hexagonal close-packed Ru(11-20) surface (5.4 Å film) was studied in EAM (force field), where its surface formation energy equals 3.16 J/m². A neutral C vacancy (V_C) in 2H-SiC (36-atom cell, Si-rich) was studied in PBE, where its formation enthalpy equals 4.20 eV. Pd2AgSn2 [P3m1] was studied in PET-OMat-S (machine-learned potential), where its E_f equals -0.37 eV/atom. Ba3GeO5 [I4/mcm] was studied in PBEsol, where its E_f equals -2.56 eV/atom. Within HSEsol, Zn2SSe(10-10) surface [P63mc] (3.4 Å film) is found to have a calculated lowest direct band-gap energy E_dir of 3.304 eV. Sc3In3GaN7 [Cm] was studied in PBEsol, where its calculated largest gap near EF equals 0.548 eV and its calculated ε(lowest unoccupied) − ε(highest occupied) equals 0.548 eV. Al2NP(11-20) surface [R3m] (3.5 Å film) was studied in vdW-DF, where its E_vac − E_CBM equals 3.10 eV. Within LDA, MgZnO2 [R-3m] is found to have a calculated largest gap near EF of 2.136 eV and a calculated ε(lowest unoccupied) − ε(highest occupied) of 2.136 eV. When Mg0.5Zn0.5O (alloy) is measured, the band gap is 4.5 eV (film, metastable solid solution). A neutral Ti vacancy (V_Ti) in Ti2CSn MAX phase (32-atom cell) was studied in LDA, where its density of states within about 0.4 eV of the Fermi energy equals 0.402 states/eV per atom. Within PBEsol, Fe3Ni(0 1 0) surface [Cmmm] (3.9 Å film) is found to have an average nearest-neighbor distance ⟨dNN⟩ of 2.389 Å, a film thickness (nucleus to nucleus) of 1.930 Å and a separation of the closest pair of atoms of 2.329 Å. Within r2SCAN, the (100) surface of ScIn2N3 [Cmc21] (5.3 Å film) is found to have a surface formation energy of 1.59 J/m². A Zr-for-Sc substitution (Zr_Sc) in ScTe [P63/mmc] (25% Zr) was studied in rSCAN, where its density of states within about 0.4 eV of the Fermi energy equals 0.693 states/eV per atom. Within PBE, BiTa2Ge2Sb [P4mm] is found to have a density of states within about 0.4 eV of the Fermi energy of 0.300 states/eV per atom. Within PBE+D3(BJ), 2H-MoSSe [P63mc] (under +1.5% of biaxial strain in the (0001) plane) is found to have a unit cell dimension a of 3.260 Å and a unit-cell parameter c of 12.30 Å. A nanosheet of SnCuO2 [P4mm] (3 layers) was studied in PBE+D3(BJ), where its average nearest-neighbor distance ⟨dNN⟩ equals 2.025 Å, its distance between the outermost atomic planes equals 10.20 Å and its average layer spacing d_avg equals 4.327 Å. TiTaRu2 [P4/mmm] was studied in LDA (remark: doubtful: it includes the strain energy of another functional's geometry), where its E_f equals -0.52 eV/atom. Within r2SCAN, a neutral O vacancy (V_O) (5-fold site) in Ba3Mn2O8 [R-3m] (26-atom cell) (remark: doubtful: two programs disagree under PBEsol) is found to have a maximum site-projected spin moment of 3.250 μB. Within PBE, TaSiC2(11-20) surface [R3m] (4.8 Å film) is found to have a vacuum work function of 4.43 eV. Within PET-OMAD-S (machine-learned potential), a neutral Sb vacancy (V_Sb) (site 2 of 2) in In3AsSb2 [P3m1] (24-atom cell, from the pure elements) is found to have a formation enthalpy of 2.06 eV. double perovskite MgLa2TiO6(0 1 0) surface (8.4 Å film) was studied in PBEsol, where its calculated E_gap equals 3.03 eV. Within LDA, Ti3CN2 [P-3m1] is found to have a density of states within about 0.4 eV of the Fermi energy of 0.362 states/eV per atom. Within PET-MAD-S 1.6 (machine-learned potential), MoGeSi [I4mm] is found to have a volume of 14.1 Å³/atom. Within r²SCAN+D3(BJ), a nanosheet of In2AlGaSe2Te2 [Pm] (1 layer) (remark: doubtful) is found to have a VBM depth below vacuum of 5.97 eV. A neutral Ca vacancy (V_Ca) (next to 8 Al and 4 As) in Ca2Al3As3 [P4mm] (32-atom cell, from the pure elements) was studied in r2SCAN, where its formation enthalpy equals 1.41 eV. FePd [R-3m] was studied in PBEsol, where its magnetic moment equals 1.62 Bohr magnetons per atom. Experimentally, FePd (alloy, Fm-3m) has a saturation moment per atom of 1.685 μB (magnetic induction). ScGaO3 [R3c] was studied in PBE, where its density equals 4.902 g/cm3, its average nearest-neighbor distance ⟨dNN⟩ equals 1.980 Å, its unit cell dimension a equals 5.230 Å, its unit-cell parameter c equals 13.96 Å and its avg. distance from Ga to its 6 NNs equals 2.053 Å. Within LDA, a neutral Ge vacancy (V_Ge) in Hf2Ge [I4/mcm] (under -2% of biaxial strain in the (001) plane, 24-atom cell, Ge-rich) (remark: doubtful: it includes the strain energy of another functional's geometry) is found to have a formation enthalpy of 3.59 eV. Within HSE06@PBE, the (110) surface of AlN [F-43m] (9.3 Å film) is found to have a calculated E_gap of 3.91 eV. Measurements on bulk AlN (zincblende, F-43m) find a band gap of 5.34 eV. TiV3Co2Pd2Si4 [Pm] was studied in PBEsol, where its avg. distance from Co to its 4 NNs equals 2.266 Å and its avg. distance from Pd to its 4 NNs equals 2.386 Å. A nanosheet of GeBi2Te4 [R-3m] (2 layers) was studied in HSE06, where its VBM depth below vacuum equals 5.11 eV. Within RPBE+D3, LuAlO3 [I4/mcm] (remark: doubtful: it includes the strain energy of another functional's geometry) is found to have an E_f of -3.07 eV/atom. A Pd-for-Rh substitution (Pd_Rh) in Li2RhGa [F-43m] (1 in 8) was studied in PBE, where its density of states within about 0.4 eV of the Fermi energy equals 0.344 states/eV per atom.